Simulation summary

Cu(111) [Fm$\bar{3}$m] deposited on Cs$_2$P$_3$(111) [Fmmm] | r2SCAN+rVV10 with HSE06 band edges (remark: this method failed a lab check: a barrier's change between two metals on one substrate) | electron Schottky barrier: 0.752 eV | hole Schottky barrier: 0.637 eV
L12 LuGa$_3$ | r2SCAN | formation energy: -0.50 eV per atom [experiment: formation enthalpy = -209 kJ/mol (high-temperature direct synthesis calorimetry)]
HfSe$_2$(0001) [P$\bar{3}$m1]/KDyS$_2$(10$\bar{1}$4) [R$\bar{3}$m] interface | r2SCAN+rVV10 with HSE06 band edges (remark: 4f levels left out) | valence band offset (HfSe$_2$ relative to KDyS$_2$): -0.0351 eV | conduction band offset (HfSe$_2$ relative to KDyS$_2$): -2.20 eV
GaSe(0001) [P$\bar{6}$m2]/ZnO(0001)B [P6$_3$mc] interface, fit 2 | r2SCAN+rVV10 with HSE06 band edges | valence band offset (GaSe relative to ZnO): 0.268 eV | conduction band offset (GaSe relative to ZnO): -0.473 eV
SnTe(100) [Fm$\bar{3}$m]/Si(111) [Fd$\bar{3}$m] interface, fit 2 | r2SCAN+rVV10 | minimum atom–atom distance between film and substrate: 2.54 Å
FeNi(100) [P4/mmm]/La$_2$O$_3$(0001) [P$\bar{3}$m1] interface | r2SCAN+rVV10 (remark: this method failed a lab check: work of separation) | W$_{sep}$: 1.83 J/m²
Fm-3m ZrN(100) on I4/mmm Sr4As2O(001) | r2SCAN+rVV10 | minimum atom–atom distance between film and substrate: 2.70 Å | dipole potential step across the interface: 0.226 eV
Bi$_2$O$_2$Se(103) [I4/mmm]/Bi$_2$TeO$_6$(111) [Cmce] interface | r2SCAN+rVV10 | W$_{sep}$: 0.894 J/m² | minimum atom–atom distance between film and substrate: 2.21 Å | dipole potential step across the interface: 0.0517 eV
P-4m2 CdZnTe2(112) [zincblende (110)] on I-42d CuInSe2(101), fit 2 | r2SCAN+rVV10 | W$_{sep}$: 0.530 J/m² | minimum atom–atom distance between film and substrate: 2.50 Å | dipole potential step across the interface: -0.208 eV
NiFe$_2$O$_4$(100) [Imma] [spinel (110)]/Ge(110) [Fd$\bar{3}$m] interface | r2SCAN+rVV10 with HSE06 band edges | valence band offset (NiFe$_2$O$_4$ relative to Ge): -1.68 eV | conduction band offset (NiFe$_2$O$_4$ relative to Ge): 0.158 eV
In(110) [I4/mmm]/Nb$_6$C$_5$(021) [C2/m] interface | r2SCAN+rVV10 | W$_{sep}$: 2.05 J/m² | minimum atom–atom distance between film and substrate: 2.31 Å | contact potential difference Φ(In) − Φ(Nb$_6$C$_5$): 0.705 eV
bilayer with BiClTe on top of MgAl$_2$Se$_4$ | r2SCAN+rVV10 with HSE06 band edges (remark: this method failed a lab check: barrier for holes) | valence band offset (MgAl$_2$Se$_4$ relative to BiClTe): 0.569 eV
Cmcm InVO4(001) on F-43m InP(110) | r2SCAN+rVV10 | W$_{sep}$: 1.30 J/m² | minimum atom–atom distance between film and substrate: 1.60 Å | dipole potential step across the interface: 0.0941 eV
ordered Sn$_{0.125}$Ge$_{0.875}$Te (R3m) | r2SCAN+rVV10 | crystallographic density D$_x$: 6.13 g cm⁻³ | decomposition energy (negative if stable): 30 meV/atom | cohesive energy (E$_{coh}$): 3.31 eV per atom
bilayer with YOI on top of BiOI | HSE06 with r2SCAN's spin-orbit shift | calculated bandgap of BiOI: 2.01 eV | calculated bandgap of YOI: 4.44 eV
NiBr$_2$(0001) [R$\bar{3}$m]/Si(110) [Fd$\bar{3}$m] interface, fit 2 | r2SCAN+rVV10 with HSE06 band edges | valence band offset (NiBr$_2$ relative to Si): -1.60 eV | conduction band offset (NiBr$_2$ relative to Si): 0.564 eV